First-principles data

compound & symmetry & case & theory & remark & cell volume per atom [Å³/atom] & lab value \\
\hline
Tl$_2$Pb$_2$S$_3$ & C2/m, no. 12 & biaxially strained by +1% in the (001) plane & r²SCAN+rVV10+SOC & - & 27.8 & - \\
Pb$_2$SnS$_3$ & Immm, no. 71 & biaxially strained by +0.5% in the (010) plane & AM05 & - & 26.0 & - \\
Ga$_6$Sb$_3$SeS$_2$ & C2/m, no. 12 & - & PBEsol & - & 20.7 & - \\
KNaPH & P3m1 & - & r²SCAN+D3(BJ)-ATM & - & 22.4 & - \\
SnSi3Ge6 & Cm & at 8 GPa & r2SCAN & - & 21.1 & - \\
SrMgZnGa$_2$ & I-4m2, no. 119 & at 3 gigapascals & HISS & - & 21.1 & - \\
CsPbCO$_3$F & P-6m2, no. 187 & biaxially strained by +1% in the (0001) plane & r2SCAN & - & 18.3 & unstrained CsPbCO3F (P-6m2): volume = 18.35 Å³/atom (293 K, diffraction) \\
BaLaAuTe$_3$ & P2$_1$/m, no. 11 & - & r2SCAN & doubtful: this method may have relaxed the cell to another structure than the given one & 36.3 & - \\
RuCuAl2 & Fm-3m & - & PET-OMAD-S (machine-learned potential) & - & 12.9 & - \\
ScPdCuGe$_2$ & I-4m2, no. 119 & - & r2SCAN & - & 16.4 & - \\
TlCl & Cmcm & - & r²SCAN+rVV10 & - & 29.4 & TlCl (Pm-3m): volume = 29.68 Å³/atom (diffraction) \\
Rb2NaCaF6 & Fm-3m & at 12 GPa & HISS & - & 14.4 & - \\
Ga$_2$Al$_2$As$_3$Sb & Cmm2, no. 35 & - & GFN1-xTB (tight binding) & - & 23.9 & - \\
Ti$_4$Pt$_3$NiGe$_4$ & R3m, no. 160 & - & PET-OMat-S (machine-learned potential) & - & 17.3 & - \\
HfSiO$_4$ (hafnium orthosilicate) & F-43m, no. 216 & - & PBEsol & - & 23.1 & HfSiO4 (I41/amd): volume = 10.73 Å³/atom (diffraction) \\
Zr$_2$Zn & P6$_3$/mmc, no. 194 & - & r2SCAN & - & 20.0 & - \\
ordered In$_{0.4}$Ga$_{0.6}$N & I-4m2, no. 119 & - & HSE06 & - & 12.9 & - \\
HfZr$_2$S$_3$Se$_3$ & P3m1, no. 156 & - & rVV10 & - & 24.4 & - \\
TaRuPtCu & Pmmm, no. 47 & - & PBEsol & - & 14.2 & - \\
SbRhF$_6$ & R-3, no. 148 & - & SCAN+rVV10 & - & 13.7 & - \\
MgHg$_2$ZnSe$_4$ & R3m, no. 160 & uniaxial [0001] strain of +1.6% & r2SCAN & - & 27.1 & - \\
ordered In$_{0.2}$Ga$_{0.8}$P & Imm2, no. 44 & - & r²SCAN+D3(BJ)-ATM & - & 21.0 & - \\
Ba$_2$HgP$_2$ & I4/mmm, no. 139 & - & SOGGA & - & 33.5 & - \\
ZrNbN$_2$ & P4/mmm, no. 123 & - & revTPSS & - & 11.3 & - \\